orthorhombic CrO2 (No. 62), temperature: 300 by HSE06 (remark: without scattering by spins) -> κL along the highest-κL direction (BTE, HSE06, 300 K) 40.50 W/m-K, HSE06-BTE average κ_lat at 300 K with no isotope scattering 24.59 W/m-K, BTE-calculated a-axis lattice thermal conductivity κL at T = 300 K at the HSE06 level 17.88 W/m-K, HSE06 phonon thermal conductivity in the b direction at 300 K from Boltzmann transport theory 40.50 W/m-K, lattice thermal conductivity along the c axis at 300 K (BTE, HSE06) 15.04 W/m-K
orthorhombic NiK2P2 (No. 63) by HSE06 -> κL along the highest-κL direction (BTE, HSE06, 300 K) 1.88 W/m-K
monoclinic HgAg2GeS4 (No. 7), temperature: 300 by HSE06 -> κL along the highest-κL direction (BTE, HSE06, 300 K) 0.55 W/m-K, HSE06-BTE average κ_lat at 300 K with no isotope scattering 0.53 W/m-K, Γ_4ph/Γ_total of heat-carrying modes (300 K, BTE, HSE06) 25.6 %, Λ50 at 300 K (phonon BTE, HSE06) 45.5 nm, BTE-calculated a-axis lattice thermal conductivity κL at T = 300 K at the HSE06 level 0.55 W/m-K, HSE06 phonon thermal conductivity in the b direction at 300 K from Boltzmann transport theory 0.51 W/m-K
Rb2InGe4As7 (Cm), temperature: 300 by HSE06 -> κL along the highest-κL direction (BTE, HSE06, 300 K) 2.61 W/m-K, HSE06-BTE average κ_lat at 300 K with no isotope scattering 1.24 W/m-K, Γ_4ph/Γ_total of heat-carrying modes (300 K, BTE, HSE06) 18.0 %, Λ50 at 300 K (phonon BTE, HSE06) 8.2 nm, BTE-calculated a-axis lattice thermal conductivity κL at T = 300 K at the HSE06 level 0.24 W/m-K, HSE06 phonon thermal conductivity in the b direction at 300 K from Boltzmann transport theory 2.61 W/m-K
monoclinic Ca3Li4Si2N6 (No. 12) by HSE06 -> κL along the highest-κL direction (BTE, HSE06, 300 K) 5.01 W/m-K
monoclinic AlGa3N4 (No. 6) by HSE06 -> κL along the highest-κL direction (BTE, HSE06, 300 K) 167.63 W/m-K
monoclinic AlIn2AsSe3 (No. 8), temperature: 300 by HSE06 -> κL along the highest-κL direction (BTE, HSE06, 300 K) 7.18 W/m-K, HSE06-BTE average κ_lat at 300 K with no isotope scattering 5.26 W/m-K, Γ_4ph/Γ_total of heat-carrying modes (300 K, BTE, HSE06) 20.9 %, Λ50 at 300 K (phonon BTE, HSE06) 62.9 nm, BTE-calculated a-axis lattice thermal conductivity κL at T = 300 K at the HSE06 level 4.53 W/m-K, HSE06 phonon thermal conductivity in the b direction at 300 K from Boltzmann transport theory 7.18 W/m-K
rhombohedral perovskite AlLaO3 by HSE06 -> κL along the highest-κL direction (BTE, HSE06, 300 K) 10.38 W/m-K
Y2O2Se (P-3m1), temperature: 300 by HSE06 -> κL along the highest-κL direction (BTE, HSE06, 300 K) 14.74 W/m-K, HSE06-BTE average κ_lat at 300 K with no isotope scattering 14.70 W/m-K, Γ_4ph/Γ_total of heat-carrying modes (300 K, BTE, HSE06) 5.1 %, Λ50 at 300 K (phonon BTE, HSE06) 36.9 nm, BTE-calculated a-axis lattice thermal conductivity κL at T = 300 K at the HSE06 level 14.74 W/m-K, HSE06 phonon thermal conductivity in the b direction at 300 K from Boltzmann transport theory 14.74 W/m-K
LiInTe2 (I-42d), temperature: 300 by HSE06+D3 -> κL along the highest-κL direction (BTE, HSE06, 300 K) 4.50 W/m-K, HSE06-BTE average κ_lat at 300 K with no isotope scattering 3.97 W/m-K, Γ_4ph/Γ_total of heat-carrying modes (300 K, BTE, HSE06) 24.6 %, Λ50 at 300 K (phonon BTE, HSE06) 84.7 nm, BTE-calculated a-axis lattice thermal conductivity κL at T = 300 K at the HSE06 level 3.62 W/m-K, HSE06 phonon thermal conductivity in the b direction at 300 K from Boltzmann transport theory 3.62 W/m-K
rhombohedral Y2CSe (No. 166) by HSE06 -> κL along the highest-κL direction (BTE, HSE06, 300 K) 9.15 W/m-K
BiSbTe3 (R3m), temperature: 300 by HSE06+D3 -> κL along the highest-κL direction (BTE, HSE06, 300 K) 2.18 W/m-K, HSE06-BTE average κ_lat at 300 K with no isotope scattering 1.88 W/m-K, Γ_4ph/Γ_total of heat-carrying modes (300 K, BTE, HSE06) 7.9 %, Λ50 at 300 K (phonon BTE, HSE06) 17.4 nm, BTE-calculated a-axis lattice thermal conductivity κL at T = 300 K at the HSE06 level 2.18 W/m-K, HSE06 phonon thermal conductivity in the b direction at 300 K from Boltzmann transport theory 2.18 W/m-K; vs expt.: BiSbTe3 (R-3m): thermal conductivity = 0.6 W/(m K) (single crystal, in the basal plane, 298 K, lattice part, p-type)
tetragonal AlHg2AgTe4 (No. 121) by HSE06 -> κL along the highest-κL direction (BTE, HSE06, 300 K) 1.22 W/m-K
AgInGeSe4 (I-4) by HSE06 -> κL along the highest-κL direction (BTE, HSE06, 300 K) 2.35 W/m-K
CuAu-ordered Ga2AsP by HSE06 -> κL along the highest-κL direction (BTE, HSE06, 300 K) 48.51 W/m-K
tetragonal ZnNdAsO (No. 129) by HSE06 -> κL along the highest-κL direction (BTE, HSE06, 300 K) 7.89 W/m-K, HSE06 isotope effect P = κ_pure/κ_nat − 1 on the lattice thermal conductivity at 300 K 1.3 %
rhombohedral GaInZnO4 (No. 160), temperature: 300, grain: 20 by HSE06 -> κL along the highest-κL direction (BTE, HSE06, 300 K) 25.16 W/m-K, HSE06-BTE average κ_lat at 300 K with no isotope scattering 23.09 W/m-K, Γ_4ph/Γ_total of heat-carrying modes (300 K, BTE, HSE06) 5.3 %, Λ50 at 300 K (phonon BTE, HSE06) 141.1 nm, BTE-calculated a-axis lattice thermal conductivity κL at T = 300 K at the HSE06 level 25.16 W/m-K, HSE06 phonon thermal conductivity in the b direction at 300 K from Boltzmann transport theory 25.16 W/m-K
triclinic VTa4CaO12 (No. 1), temperature: 300 by HSE06 (remark: without scattering by spins) -> κL along the highest-κL direction (BTE, HSE06, 300 K) 4.24 W/m-K, HSE06-BTE average κ_lat at 300 K with no isotope scattering 3.56 W/m-K, BTE-calculated a-axis lattice thermal conductivity κL at T = 300 K at the HSE06 level 3.92 W/m-K, HSE06 phonon thermal conductivity in the b direction at 300 K from Boltzmann transport theory 3.94 W/m-K, lattice thermal conductivity along the c axis at 300 K (BTE, HSE06) 2.82 W/m-K
trigonal Mg2SiO4 (No. 164) by HSE06 -> κL along the highest-κL direction (BTE, HSE06, 300 K) 12.83 W/m-K
trigonal GaInAg2O4 (No. 164) by HSE06 -> κL along the highest-κL direction (BTE, HSE06, 300 K) 16.74 W/m-K
tetragonal MgAg2GeTe4 (No. 82), temperature: 300 by HSE06 -> κL along the highest-κL direction (BTE, HSE06, 300 K) 1.20 W/m-K, HSE06-BTE average κ_lat at 300 K with no isotope scattering 1.19 W/m-K, Γ_4ph/Γ_total of heat-carrying modes (300 K, BTE, HSE06) 22.3 %, Λ50 at 300 K (phonon BTE, HSE06) 67.8 nm, BTE-calculated a-axis lattice thermal conductivity κL at T = 300 K at the HSE06 level 1.17 W/m-K, HSE06 phonon thermal conductivity in the b direction at 300 K from Boltzmann transport theory 1.17 W/m-K
chalcopyrite SnMgP2 by HSE06 -> κL along the highest-κL direction (BTE, HSE06, 300 K) 22.45 W/m-K
monoclinic Nb2O5 (No. 5) by HSE06 -> κL along the highest-κL direction (BTE, HSE06, 300 K) 4.30 W/m-K
triclinic InZn3CuS5 (No. 1), temperature: 300 by HSE06 -> κL along the highest-κL direction (BTE, HSE06, 300 K) 12.57 W/m-K, HSE06-BTE average κ_lat at 300 K with no isotope scattering 11.62 W/m-K, Γ_4ph/Γ_total of heat-carrying modes (300 K, BTE, HSE06) 15.2 %, Λ50 at 300 K (phonon BTE, HSE06) 282.6 nm, BTE-calculated a-axis lattice thermal conductivity κL at T = 300 K at the HSE06 level 12.50 W/m-K, HSE06 phonon thermal conductivity in the b direction at 300 K from Boltzmann transport theory 11.18 W/m-K
orthorhombic ZnMg2S3 (No. 36), temperature: 300 by HSE06 -> κL along the highest-κL direction (BTE, HSE06, 300 K) 15.88 W/m-K, HSE06-BTE average κ_lat at 300 K with no isotope scattering 14.76 W/m-K, Γ_4ph/Γ_total of heat-carrying modes (300 K, BTE, HSE06) 9.0 %, Λ50 at 300 K (phonon BTE, HSE06) 102.6 nm, BTE-calculated a-axis lattice thermal conductivity κL at T = 300 K at the HSE06 level 12.82 W/m-K, HSE06 phonon thermal conductivity in the b direction at 300 K from Boltzmann transport theory 13.81 W/m-K
beta-Si3N4, temperature: 300, grain: 1 by HSE06 -> κL along the highest-κL direction (BTE, HSE06, 300 K) 325.25 W/m-K, HSE06-BTE average κ_lat at 300 K with no isotope scattering 210.91 W/m-K, Γ_4ph/Γ_total of heat-carrying modes (300 K, BTE, HSE06) 1.8 %, Λ50 at 300 K (phonon BTE, HSE06) 240.3 nm, BTE-calculated a-axis lattice thermal conductivity κL at T = 300 K at the HSE06 level 137.87 W/m-K, HSE06 phonon thermal conductivity in the b direction at 300 K from Boltzmann transport theory 137.87 W/m-K; vs expt.: thermal conductivity = 69 W/(m K) (in the basal plane, 300 K)
wurtzite MgTe (P63mc) by HSE06 -> κL along the highest-κL direction (BTE, HSE06, 300 K) 17.16 W/m-K
alpha-TiY2O5 by HSE06 -> κL along the highest-κL direction (BTE, HSE06, 300 K) 9.78 W/m-K
orthorhombic CuSiON (No. 64) by HSE06 -> κL along the highest-κL direction (BTE, HSE06, 300 K) 38.51 W/m-K, HSE06 isotope effect P = κ_pure/κ_nat − 1 on the lattice thermal conductivity at 300 K 2.8 %